- ordered PtS1.5Se0.5 (C2/m): HSE06+D3 lattice constant a 15.16 Å, lattice constant b 3.554 Å, lattice constant c 11.55 Å, density 7.576 g/cm³, mean distance to the nearest neighbour 2.388 Å, β of the conventional cell 127.2 °
- ordered In0.25Al0.75As0.25Sb0.75 (Pm): r2SCAN lattice constant a 7.522 Å, lattice constant b 4.340 Å, lattice constant c 7.547 Å
- baddeleyite-type NOTa: HSE06 lattice constant a 4.966 Å, lattice constant b 5.027 Å, lattice constant c 5.172 Å, density 11.01 g/cm³, mean distance to the nearest neighbour 2.022 Å, β of the conventional cell 99.71 ° [observed: a = 4.967, b = 5.035, c = 5.183 Å (baddeleyite (monoclinic), 300 K, powder XRD, on the paper's own axes)]
- akimotoite (MgSiO3) (R-3), C substituting for O, 1 in 42: HSE06 lattice constant a 4.740 Å, lattice constant c 13.56 Å, mean distance from the doped site to its 3 nearest neighbours 1.979 Å, change in volume per atom 0.860 %
- Ir4Mg8Sr (I4/mmm): r2SCAN lattice constant a 9.208 Å, lattice constant c 5.719 Å
- CeRuSi3 (I4mm): r2SCAN lattice constant a 4.174 Å, lattice constant c 9.945 Å, density 6.239 g/cm³, mean distance to the nearest neighbour 2.479 Å, shortest distance between two atoms 2.331 Å [observed: a = 4.211, c = 9.92 Å (tetragonal BaNiSn3 type, powder X-ray diffraction)]
- CoMg6Sn2 (P-62m), aluminum atom occupying a magnesium lattice site (Al_Mg) (13-fold site), sublattice concentration 1/18: r2SCAN lattice constant a 7.991 Å, lattice constant c 3.330 Å, mean distance from the doped site to its 13 nearest neighbours 3.149 Å, change in volume per atom -0.691 %
- TaMoN (P4/nmm), Sn substituting for Ta, 1 in 8: r2SCAN lattice constant a 3.101 Å, lattice constant c 7.795 Å, mean distance from the doped site to its 5 nearest neighbours 2.373 Å, change in volume per atom 1.308 %